Simulation summary

Experiment gives CuBr (F-43m) a volume of 23.09 Å³/atom (diffraction). We ran GGA-PBEsol on gamma-CuBr in F-43m and found that its V/N is 21.7 Å³/atom.